First-principles data

According to r2SCAN meta-GGA, the (0 0 1) surface plane of monoclinic La8Al2Ge (space group C2/m, no. 12) (6.7 Å thick film) has an electron work function of 3.05 eV.
According to HSE06 hybrid DFT, the (001) surface of Ti5Nb2 (space group C2/c) (13.4 Å film) (remark: doubtful: it includes the strain energy of another functional's geometry) has a surface formation energy of 2.30 J/m^2.
According to DFT (PBEsol), the (100) surface of SnGe5 (space group Cmc21) (12.3 Å film, hydrogen-capped) has a conduction band minimum below the vacuum level of 3.53 eV.
In experiments on Cu2InGaTe4 (alloy, I-42d), the band gap is 1.27 eV (film, optical absorption). According to r2SCAN meta-GGA, Cu2InGaTe4 (space group I-42m) has a calculated largest energy gap near the Fermi level of 0.280 eV and a calculated gap between the highest occupied and lowest unoccupied levels of 0.280 eV.
According to DFT (PBEsol), monoclinic CaZrAsPO8 (space group Cm, no. 8) has a ΔEf of -2.55 eV per atom.
At the DFT (PBEsol) level, the (110) surface of Nb3V (space group Fm-3m) (6.8 Å film) shows a surface formation energy of 2.38 J/m^2.
At the PET-OMAD-S (machine-learned potential) level, a neutral yttrium vacancy (VY) (site 2 of 3) in orthorhombic Y5Ir2Pb (space group Fmmm, no. 69) (supercell size: 32 atoms, reference: pure elements) shows a formation energy of 2.44 eV.
According to vdW-DF-cx, a neutral iron vacancy (VFe) (site 1 of 2) in triclinic ZnFePO5 (space group P-1, no. 2) (supercell size: 32 atoms, reference: pure elements) (remark: doubtful: it includes the strain energy of another functional's geometry) has a formation energy of 2.99 eV.